Computed values

* LaYAl₂O₆ (R32, rhombohedral), +1.5% biaxial strain in the (10-10) plane: PBE0@PBE (remark: doubtful: the cells may differ in a second way, such as a distortion that only some of them made, so their differences needn't come from the stated change) calculated band gap E_g 6.88 eV
* NaCrTeS4 (P2/m): DFT-PBE formation energy from the elements -0.52 eV/atom
* Sr₃Cd (Fm3̄m, cubic): PBE+D3 formation energy from the elements -0.03 eV/atom
* Li₂VNbO₆ (R3̄, rhombohedral): DFT-PBE elastic stiffness coefficient c13 86.67 GPa, elastic stiffness coefficient c33 277.5 GPa, elastic stiffness coefficient c44 103.7 GPa, VRH Poisson's ratio 0.218, speed of sound (longitudinal, polycrystalline) 8.143 km s⁻¹, shear sound speed (polycrystalline) 4.888 km s⁻¹
* FeNiP2Br2 (Pm), at 6 GPa: PET-MAD-S 1.6 (machine-learned potential) V/N 16.0 A^3/atom
* PbFCl-type SrFCl: r2SCAN+D3(BJ) V/N 19.5 A^3/atom [observed: volume 19.74 Å³/atom (diffraction)]
* PtNi₃ (R3̄m, rhombohedral), spins ferromagnetic: DFT-PBEsol unit cell dimension a 2.599 angstrom, cell parameter along the c axis 48.77 angstrom, crystallographic density D_x 12.96 g/cc, average nearest-neighbour interatomic distance 2.469 angstrom
* MgZn (R-3m): DFT-PBE crystallographic density D_x 3.958 g/cc, average nearest-neighbour interatomic distance 2.883 angstrom, unit cell dimension a 3.100 angstrom, cell parameter along the c axis 13.57 angstrom, shortest interatomic distance involving Zn 2.883 angstrom
* NbMoSe₃S (P3m1, trigonal), -1.5% biaxial strain in the (0001) plane: DFT-PBEsol (remark: doubtful: it includes the strain energy of another functional's geometry) total energy per atom referenced to zero strain 4.747 meV atom⁻¹
* CoSbS (P2₁3, cubic), -0.5% uniaxial strain along [001]: DFT-PBE crystallographic density D_x 7.106 g/cc, average nearest-neighbour interatomic distance 2.387 angstrom, min. Sb–1NN distance 2.519 angstrom, distance from Sb to its farthest first-shell neighbor 2.539 angstrom, mean transverse strain ε_trans 0.080 % [observed: CoSbS (ullmannite type, high-pressure modification, P213): density 7.08 g/cm³ (298 K, X-ray density)]
* Zn₃HgTe₄ (Amm2, orthorhombic), Ima2 order: DFT-PBEsol formation energy from the elements -0.32 eV/atom
* CdPbTe₂ (P3m1, trigonal): DFT-PBEsol calculated band gap E_g 0.69 eV
* SnGeSi (P3̄m1, trigonal): DFT (LDA) N(E) within ~0.2 eV of E_F 0.055 states/eV per atom
* SnGe₃S₄ (C2/m, monoclinic), -1% biaxial strain in the (001) plane: DFT-r2SCAN total energy per atom referenced to zero strain 1.809 meV atom⁻¹, ⟨σ_∥⟩ (tension positive) -1.234 GPa
* PtCu3 (P4/mmm): DFT-PBE N(E) within ~0.2 eV of E_F 0.339 states/eV per atom, mean carrier speed at the Fermi energy 8.041 10⁵ m/s
* Hf₃Ti₃N₄O₆ (Cm, monoclinic), +1.2% biaxial strain in the (001) plane: DFT-r2SCAN unit cell dimension a 10.21 angstrom, b-axis length 3.965 angstrom, cell parameter along the c axis 10.16 angstrom, crystallographic density D_x 6.710 g/cc, average nearest-neighbour interatomic distance 1.991 angstrom, min. Hf–1NN distance 2.041 angstrom
* Ti₂MnIr (P4/mmm, tetragonal): DFT-r2SCAN (remark: doubtful) N(E) within ~0.2 eV of E_F 0.172 states/eV per atom
* Ge₂Ga₂Te₅ (P3̄m1, trigonal), +2% biaxial strain in the (0001) plane: DFT (LDA) (remark: doubtful) N(E) within ~0.2 eV of E_F 0.362 states/eV per atom
* Ni₅Si₃ (Cmmm, orthorhombic): TPSS N(E) within ~0.2 eV of E_F 0.442 states/eV per atom
* MgHgS₂ (R3m, rhombohedral): DFT-r2SCAN conduction-band effective mass 0.14 m0
* Mn₃Sn (P6₃/mmc, hexagonal), spins alternating (0001) planes: DFT-PBEsol calculated band gap E_g 0.00 eV
* PbGeO3 (Cm), +2% uniaxial strain along [100]: HSE06@PBE calculated band gap E_g 0.74 eV [observed: PbGeO3 (phase not stated): optical gap 3.94 eV (powder, nanostructure, flower-like microstructures of nanorods 100-300 nm wide, optical absorption edge)]
* zinc-blende InAs (F4̄3m, cubic), +1.5% uniaxial strain along [111], other dimensions held: DFT (LDA) (remark: without LO-TO splitting) top zone-centre optical mode 211 1/cm [observed: unstrained InAs (F-43m): highest zone-centre phonon 217 cm⁻¹ (at room temperature, by Raman scattering)]
* NbWO₅ (Amm2, orthorhombic): DFT-PBE V/N 13.8 A^3/atom